Li4CoZnIn2 in R3m, rhombohedral by WC => density of electronic states g(E) within roughly 0.2 eV on either side of the Fermi level 0.454 states/eV per atom
ordered W0.5Mo0.5N in Pmm2, orthorhombic, +1% (010) biaxial strain by GGA-PBE => density of electronic states g(E) within roughly 0.2 eV on either side of the Fermi level 0.546 states/eV per atom, average v_F 5.244 10⁵ m/s, energy difference ΔE with respect to the unstrained lattice 3.951 meV atom⁻¹, direction-averaged in-plane stress σ_ip (positive for tension) 6.235 GPa
Ag (silver) by PBE+SOC => density of electronic states g(E) within roughly 0.2 eV on either side of the Fermi level 0.280 states/eV per atom, average v_F 13.91 10⁵ m/s
ordered NiIn0.5Al0.5 in P4/mmm, tetragonal by PW91 => density of electronic states g(E) within roughly 0.2 eV on either side of the Fermi level 0.445 states/eV per atom, average v_F 6.992 10⁵ m/s
Nb in Im-3m by PW91 => density of electronic states g(E) within roughly 0.2 eV on either side of the Fermi level 1.556 states/eV per atom, average v_F 5.498 10⁵ m/s
NbCu in R-3m, rhombohedral by r²SCAN => density of electronic states g(E) within roughly 0.2 eV on either side of the Fermi level 0.823 states/eV per atom, average v_F 5.670 10⁵ m/s
TlGaAs2 in P4/mmm, tetragonal by rev-vdW-DF2 (remark: doubtful: the k-mesh, or the interpolation on it, may be too coarse) => density of electronic states g(E) within roughly 0.2 eV on either side of the Fermi level 0.526 states/eV per atom, average v_F 6.700 10⁵ m/s
Cu2MnSn in Cmcm, orthorhombic, -2.25% equibiaxial strain in (100), other strain components zero by optB88-vdW => density of electronic states g(E) within roughly 0.2 eV on either side of the Fermi level 0.508 states/eV per atom, spin polarization ratio near the Fermi energy -24.71 %, maximum local spin moment 3.270 μB [expt.: unstrained Cu2MnSn (Heusler, Fm-3m): ordered moment 4.1 μB (for Mn)]
L10 NiFe in P4/mmm, +2% uniaxial strain along [001] by DFT-LDA => density of electronic states g(E) within roughly 0.2 eV on either side of the Fermi level 0.774 states/eV per atom, average v_F 3.787 10⁵ m/s, spin polarization ratio near the Fermi energy -6.17 %, maximum local spin moment 2.259 μB, energy difference ΔE with respect to the unstrained lattice 2.979 meV atom⁻¹, axial stress under uniaxial loading (tensile positive) 4.685 GPa [expt.: unstrained NiFe (alloy, Fm-3m): ordered moment 2.6 μB (for Fe, neutron diffuse scattering)]
NiTe (nickel(II) telluride), 2D sheet by GGA-PBEsol => density of electronic states g(E) within roughly 0.2 eV on either side of the Fermi level 0.994 states/eV per atom
TaTiRu3Co3 in P4mm by r²SCAN => density of electronic states g(E) within roughly 0.2 eV on either side of the Fermi level 1.106 states/eV per atom
FeB-type hafnium monosilicide in Pnma, orthorhombic by LDA (VWN) => density of electronic states g(E) within roughly 0.2 eV on either side of the Fermi level 0.225 states/eV per atom